Formula & Symmetry & Functional & Atomic volume [Å3/atom] & measured \\
\hline
Tl$_{4}$Cr$_{2}$F$_{2}$I$_{3}$Cl$_{3}$ & #5 & r2SCAN meta-GGA & 29 & - \\
Au$_{4}$Al & #198 & EAM (force field) & 17 & volume = 16.59 Å³/atom (diffraction) \\
LaAl & #63 & HSE12s & 27 & - \\
ordered Ga$_{0.4}$Al$_{0.6}$P & #8 & PET-OMat-S (machine-learned potential) & 21 & - \\
Pb$_{3}$Sn$_{2}$STe$_{4}$ & #160 & DFT (PBEsol) & 31 & - \\
HfZrCl4Br4 & P2 & rev-vdW-DF2 & 30 & - \\
Ti$_{2}$CF$_{2}$ MXene & - & r²SCAN+D3(BJ) & 11 & - \\
Y3Sn7 & Cmmm & SevenNet-0 (machine-learned potential) & 27 & - \\
KZnInCl6 & C2 & HSE06 hybrid DFT & 29 & - \\
In$_{3}$Ga$_{2}$AsSb$_{4}$ & #8 & DFT (PBEsol) & 31 & - \\
HfZrSSe$_{3}$ & #8 & PET-OMat-S+D3(BJ) (machine-learned potential) & 24 & - \\
In$_{6}$HgTe$_{4}$ & #2 & r2SCAN meta-GGA & 31 & - \\
TaNi2AlGe2 & I4mm & r2SCAN meta-GGA & 14 & - \\
Hf$_{3}$Zr$_{5}$C$_{4}$S$_{2}$O$_{2}$ & #6 & r2SCAN meta-GGA & 14 & - \\
HfTa3C2 & C2/m & DFT (PBEsol) & 14 & - \\
Fe$_{4}$Ir$_{4}$Mn$_{4}$Al$_{3}$Ga & #215 & r2SCAN meta-GGA & 13 & - \\